Computed values

Q: What does r²SCAN+D4 give for As$_{2}$O$_{3}$ (space group Fdd2, No. 43)?
A: The volume is 16.8 Å^3/atom.
Experimentally, As2O3 (P21/c) has a volume of 15.41 Å³/atom (diffraction).

Q: What does r²SCAN+U give for Sr$_{2}$CrVO$_{6}$ (space group P4/mmm, No. 123)?
A: The calculated E$_{g}$ is 0.00 eV.

Q: What does r2SCAN meta-GGA give for Ni$_{3}$Pd$_{3}$BAs$_{2}$ (space group P$\bar{6}$2m, No. 189)?
A: The enthalpy of formation is -0.27 eV atom⁻¹.

Task: estimate the r2SCAN meta-GGA result for U$_{4}$FeSi$_{3}$ (space group Pm, No. 6) (remark: the magnetic order is undecided).
Answer: magnetic moment per atom 1.35 μ_B/atom

Task: estimate the r2SCAN meta-GGA result for Na$_{4}$BiAlO$_{6}$ (space group C2, No. 5).
Answer: enthalpy of formation -1.92 eV atom⁻¹

Task: estimate the DFT (PBE) result for Mg2VNi3Sb3 (space group I-4m2).
Answer: magnetic moment per atom 0.00 μ_B/atom

Q: What does r2SCAN meta-GGA give for CeGdPt (space group Pnma, No. 62)?
A: The mass density is 10.30 g/cc, the formation energy with respect to competing phases is 14 meV atom⁻¹, the cohesive energy (E$_{coh}$) is 5.41 eV atom⁻¹ and the total density of states (TDOS) at E$_{F}$ is 0.94 per eV per atom.

Task: estimate the diffusion Monte Carlo on cohesion (with LDA's fixed nodes, against r²SCAN+rVV10) result for α-BeCl$_{2}$ (space group Ibam, No. 72).
Answer: cohesive energy correction ΔE$_{coh}$ from diffusion quantum Monte Carlo -0.16 eV atom⁻¹

Task: estimate the r²SCAN+U result for Ba$_{6}$Cr$_{5}$SiO$_{16}$ (space group Imm2, No. 44).
Answer: mass density 5.42 g/cc and formation energy with respect to competing phases 56 meV atom⁻¹

Q: What does r²SCAN+rVV10 give for V2PO4N (space group Cc)?
A: The maximum magnetic moment on an individual atom is 1.37 Bohr magnetons, the net magnetization is 0.00 T and the magnetic energy difference ΔE = E$_{other}$ − E$_{FM}$ (lowest-energy other order) is -64.2 meV per magnetic atom.

Task: estimate the DFT (PBEsol) result for Li$_{3}$Mo$_{6}$N$_{8}$ (space group R$\bar{3}$m, No. 166).
Answer: magnetic moment per atom 0.00 μ_B/atom

Task: estimate the r2SCAN meta-GGA result for V4FeIrSi2 (space group Pm).
Answer: magnetic moment per atom 0.18 μ_B/atom

Q: What does r2SCAN meta-GGA give for Rb$_{2}$Ti$_{2}$O$_{5}$ (space group R32, No. 155)?
A: The formation energy with respect to competing phases is 51 meV atom⁻¹.

Task: estimate the r2SCAN meta-GGA result for ScTiPt$_{2}$In (space group P4$_{2}$/mnm, No. 136).
Answer: calculated E$_{g}$ 0.00 eV

Q: What does r2SCAN meta-GGA give for FeBe$_{2}$H$_{6}$ (space group P$\bar{3}$1m, No. 162)?
A: The maximum magnetic moment on an individual atom is 2.95 Bohr magnetons, the net magnetization is 0.00 T and the magnetic energy difference ΔE = E$_{other}$ − E$_{FM}$ (lowest-energy other order) is -268 meV per magnetic atom.

Task: estimate the G0W0@r²SCAN, before the exciton result for barite-type RbClO$_{4}$.
Answer: one-shot GW bandgap before subtracting the exciton binding energy 9.99 eV

Task: estimate the r2SCAN meta-GGA result for LaNiB4 (space group Cmmm).
Answer: mass density 6.09 g/cc, formation energy with respect to competing phases 197 meV atom⁻¹, cohesive energy (E$_{coh}$) 5.95 eV atom⁻¹ and total density of states (TDOS) at E$_{F}$ 0.22 per eV per atom

Task: estimate the r²SCAN+rVV10 result for AuI$_{2}$Br (space group P$\bar{1}$, No. 2) (remark: without LO-TO splitting).
Answer: ω$_{max}$(Γ) 210 cm⁻¹

Task: estimate the DD-RSH-CAM result for lacroixite (NaAl(PO$_{4}$)F).
Answer: calculated E$_{g}$ 10.68 eV

Task: estimate the r2SCAN meta-GGA result for Li3LuAu2Ge2 (space group P-4m2).
Answer: volume 16.3 Å^3/atom

Q: What does DFT (PBE) give for KSbSe2 (space group C2/c)?
A: The mass density is 3.78 g/cc, the formation energy with respect to competing phases is -28 meV atom⁻¹ and the cohesive energy (E$_{coh}$) is 2.92 eV atom⁻¹.

Q: What does r²SCAN+U give for CsCoAlF$_{6}$ (space group C2/m, No. 12)?
A: The maximum magnetic moment on an individual atom is 2.63 Bohr magnetons, the net magnetization is 0.00 T and the magnetic energy difference ΔE = E$_{other}$ − E$_{FM}$ (lowest-energy other order) is -3 meV per magnetic atom.

Q: What does r2SCAN meta-GGA give for Cu$_{2}$SnS$_{3}$ (space group Cc, No. 9)?
A: The volume is 20.0 Å^3/atom.
In experiments on it, the volume is 20.06 Å³/atom (293 K, diffraction).

Task: estimate the r²SCAN+rVV10 result for Si2O3(OH)2·2H2O (space group Cc).
Answer: mass density 1.65 g/cc, formation energy with respect to competing phases 29 meV atom⁻¹ and cohesive energy (E$_{coh}$) 4.74 eV atom⁻¹